formula & space group & case & measured & theory & remark & result \\
\hline
Nowotny–Juza lithium zinc phosphide & - & -3% (111) biaxial strain & unstrained LiZnP (F-43m): band gap 2.04 eV (optical measurement at room temperature) & HSE & - & calculated band gap E$_g$ 1.76 eV \\
WAl & Fd-3m & - & - & EAM (force field) & without LO-TO splitting & highest-frequency Γ mode without LO–TO splitting 264 cm-1 \\
YCuSe$_2$ & C2/m & - & - & r²SCAN & - & cell volume per atom 23.2 Å^3/atom \\
InGa$_6$P$_5$As$_2$ & R3m & - & - & rMS-RPBEl & - & hole eff. mass (directional harmonic avg.) 0.254 m_0 \\
CsKHgO$_2$ & I4mm & - & - & HSE & - & cell volume per atom 26.1 Å^3/atom \\
CaHfIr$_2$Al & I$\bar{4}$m2 & - & - & GGA-PBEsol & - & ΔE$_f$ -0.70 eV/atom \\
In2Al2As3Bi & Amm2 & - & - & mBEEF & doubtful: it includes the strain energy of another functional's geometry & ΔE$_f$ -0.32 eV/atom \\
Hf$_2$RuN$_3$ & Immm & - & - & GGA-PBEsol & - & average DOS within approximately ±0.2 eV of the Fermi level 0.236 states/eV per atom; Hill-averaged shear modulus G$_H$ 81.16 GPa; Hill-averaged Young's modulus 222.7 GPa; polycrystalline Poisson's ratio ν (Hill average) 0.372; polycrystalline longitudinal sound velocity 5.598 km/s; S-wave velocity of the polycrystalline material 2.526 km/s \\
NaCaLaBr$_6$ & P3 & - & - & r²SCAN & - & cell volume per atom 28.3 Å^3/atom \\
WNi$_3$ & I4/mmm & - & - & r2SCAN+rVV10 & - & ρ$_0$ × λ (∥ c) 25.27 10⁻¹⁶ Ω m² \\
rhombohedral boron nitride & - & ε_[11$\bar{2}$0] = +2%, uniaxial & unstrained BN (F-43m): volume 5.91 Å³/atom (diffraction) & r2SCAN+rVV10 & - & cell volume per atom 8.9 Å^3/atom \\
K$_2$NaAg$_3$Sb$_2$ & R$\bar{3}$m & - & - & PET-OMat-S+D3(BJ) (machine-learned potential) & - & ΔE$_f$ -0.22 eV/atom \\
AgZnVSO$_3$ & P1 & - & - & r²SCAN & - & bulk elastic modulus 43 GPa \\
AuCu$_3$Hg$_4$ & P4/mmm & - & - & SG4 & - & ΔE$_f$ 0.10 eV/atom \\
YCuOTe & P4/nmm & under 5 GPa & - & GGA-PBEsol & - & wavenumber of the lowest-lying optical phonon at the Brillouin zone centre (negative if imaginary) 66.34 cm-1 \\
In$_7$P$_2$As$_2$Sb$_3$ & R3m & ε_[0001] = -1.2%, uniaxial & - & GGA-PBEsol & - & wavenumber of the lowest-lying optical phonon at the Brillouin zone centre (negative if imaginary) 21.42 cm-1 \\
MgSnSSe & C2/m & - & - & LDA & doubtful: it includes the strain energy of another functional's geometry & ΔE$_f$ -0.88 eV/atom \\
Sr2RuAlO6 & Fm-3m & +0.5% biaxial strain in the (001) plane & - & HSE12s & not the ground state & cell volume per atom 11.2 Å^3/atom \\
NaLiBe2Sb2 & P-3m1 & - & - & DD-RSH-CAM & - & calculated E$_g$^dir 2.113 eV \\
cobalt phosphosulfide & Pmn2$_1$ & ε_[100] = -2%, uniaxial & - & r²SCAN & - & strain energy per atom 4.284 meV/atom; longitudinal stress in uniaxial tension (+) or compression (−) -5.100 GPa \\
Ru3InSiGe & I4/mmm & - & - & PET-OMat-S (machine-learned potential) & without LO-TO splitting & highest-frequency Γ mode without LO–TO splitting 317 cm-1 \\
LiTaSe$_2$ & P$\bar{6}$m2 & - & - & HSE & - & calculated band gap E$_g$ 0.95 eV \\
ordered Ga$_{0.4}$Al$_{0.6}$P & C2 & - & - & GGA-PBEsol & - & calculated E$_g$^dir 1.962 eV \\
GaAl$_2$Sb$_3$ & Imm2 & - & - & r²SCAN & - & density ρ 4.611 g/cm³; mean NN distance 2.666 angstrom; length of lattice vector a 4.366 angstrom; unit-cell edge length b 13.09 angstrom; cell length c 6.163 angstrom; avg. NN distance at the Sb site (4 neighbors) 2.671 angstrom \\
Zr$_2$InN & R3m & - & - & MACE-MPA-0 (machine-learned potential) & without LO-TO splitting & highest-frequency Γ mode without LO–TO splitting 428 cm-1 \\
CsRb2AuC4N4 & Cc & - & - & HSE & - & cell volume per atom 24.3 Å^3/atom \\
SrPdPt$_2$O$_6$ & Cmmm & +1.5% (100) biaxial strain & - & r²SCAN & - & strain energy per atom 5.495 meV/atom; mean in-plane normal stress in the tension-positive convention 4.594 GPa \\
RuPd$_5$ & P$\bar{6}$2m & - & - & LDA & - & cell volume per atom 14.0 Å^3/atom \\
WZ indium(III) arsenide & - & -1.5% (0001) biaxial strain & - & GGA-PBEsol & - & strain energy per atom 4.793 meV/atom; mean in-plane normal stress in the tension-positive convention -1.845 GPa \\
Ti8Fe2ZnCd & I4/mmm & - & - & r2SCAN+rVV10 & - & ΔE$_f$ -0.12 eV/atom \\
Zr$_3$V$_3$Au$_2$ & R32 & - & - & r²SCAN & - & mean NN distance 2.663 angstrom; length of lattice vector a 7.247 angstrom; cell length c 9.279 angstrom; V–neighbour distance averaged over the 14 closest atoms 3.011 angstrom; Zr–neighbour distance averaged over the 14 closest atoms 3.044 angstrom \\
ScRhAu$_2$ & P4/mmm & ε_[110] = +1.5%, uniaxial & - & mBEEF & - & cell volume per atom 16.3 Å^3/atom \\